lithium tantalate in C2/c
functional: GGA-PBE
lattice constant a: 5.611 angstrom
lattice constant b: 8.872 angstrom
c: 9.983 angstrom
mass density: 6.318 g/cm^3
mean distance to the closest neighbouring atom: 1.974 angstrom
angle β between the conventional lattice vectors a and c: 93.55 deg
experiment: LiTaO3 (R3c): density = 7.454 g/cm³

WMoS4 in Pm, +0.5% biaxial strain in the (001) plane
functional: DFT-LDA
remark: doubtful
average electron effective mass: 0.60 m₀

ScInN2 in R-3m
functional: TPSS
hole effective mass (harmonic mean over directions): 0.413 m₀

titania in P4_2/nmc
functional: r2SCAN+SOC
cell volume per atom: 9.8 Å³ per atom
experiment: TiO2 (P42/mnm): volume = 10.39 Å³/atom (300 K, diffraction)

lithium zinc titanium hydride Li2ZnTiH8 in P-1, +1.5% uniaxial strain along [001]
functional: GGA-PBE
hole effective mass (harmonic mean over directions): 1.235 m₀

Ag2 Ge1 K2 Se4 in Fddd
functional: r2SCAN meta-GGA
lowest optical-branch frequency at the BZ center (negative for an imaginary mode): 22.29 cm⁻¹
direction-averaged optical dielectric constant: 5.619
direction-averaged n(0): 2.370

Al2 Mg1 S2 Se2 in R-3m
functional: SCAN
hole effective mass (harmonic mean over directions): 1.031 m₀

Fe3Co2Ni in P4/mmm
functional: revPBE
remark: doubtful: it includes the strain energy of another functional's geometry
formation energy: -0.05 eV per atom

lead dibromide in Cmce, +1% biaxial strain in the (001) plane
functional: HSE06 hybrid DFT
calculated band gap: 3.37 eV
experiment: unstrained PbBr2 (Pnma): optical gap = 3.93 eV (8 K, two-photon excitation spectroscopy)

B1 Ga2 In1 N4 in Cm, at 10 GPa
functional: PBE+D3(BJ)
average electron effective mass: 0.22 m₀

As4 Ga5 P2 Sb1 in R3
functional: GFN1-xTB (tight binding)
cell volume per atom: 23.8 Å³ per atom

LaLuNb2O8 in C2
functional: DFT-LDA
cell volume per atom: 12.2 Å³ per atom

rhombohedral antimony in R-3m, +0.75% uniaxial strain along [0001]
functional: GGA-PBEsol
remark: doubtful: the k-mesh, or the interpolation on it, may be too coarse
near-Fermi-level density of states (DOS, window half-width ≈ 0.2 eV): 0.092 states/eV per atom

indium gallium sulfide InGaS2 in R3m
functional: r2SCAN+rVV10
remark: doubtful: it includes the strain energy of another functional's geometry
formation energy: -0.74 eV per atom

rutile-type manganese difluoride
functional: LDA+U
maximum local spin moment: 4.525 μ_B
experiment: ordered moment = 5 μB (rutile, for Mn)

Ti-Nb-Cu compound TiNbCu4 in F-43m, +2% biaxial strain in the (001) plane
functional: PW91
near-Fermi-level density of states (DOS, window half-width ≈ 0.2 eV): 1.597 states/eV per atom

tungsten disulphide, atomically thin sheet
functional: optB88-vdW
lowest optical-branch frequency at the BZ center (negative for an imaginary mode): 283.9 cm⁻¹

rock-salt indium(III) antimonide in Fm-3m
functional: DFT-LDA
elastic stiffness c44: 8.15 GPa

rutile stannic oxide
functional: GLLB-SC
average electron effective mass: 0.23 m₀
experiment: electron mass = 0.3 m_e (density-of-states)

gallium aluminum antimonide Ga4AlSb5 in I-4m2
functional: rSCAN
calculated E_g (direct): 0.323 eV
experiment: Al0.2Ga0.8Sb (alloy, F-43m): band gap = 0.94 eV (300 K, cast ingot, p-type 8.6e17 to 2.8e18 cm-3, optical)

K1 Na1 Nb1 O6 Sb1 in F-43m, +3% biaxial strain in the (110) plane, other dimensions held
functional: GGA-PBE
lowest optical-branch frequency at the BZ center (negative for an imaginary mode): 52.97 cm⁻¹
direction-averaged optical dielectric constant: 5.073
direction-averaged n(0): 2.252

gallium(III) nitride in P6_3/mmc
functional: rVV10
mass density: 4.357 g/cm^3
mean distance to the closest neighbouring atom: 1.868 angstrom
lattice constant a: 3.235 angstrom
c: 7.042 angstrom
average of the 3 shortest interatomic distances from the Ga site: 1.868 angstrom
experiment: GaN (hexagonal, P63mc): density = 6.1 g/cm³ (293 K)

Se1 Sn3 Te2 in C2/m, +0.8% uniaxial strain along [010]
functional: r2SCAN meta-GGA
strain energy: 0.307 meV per atom
applied uniaxial stress (σ > 0 for tension): 0.428 GPa

magnesium zinc oxide MgZnO2 in P3m1
functional: GGA-PBE
formation energy: -2.02 eV per atom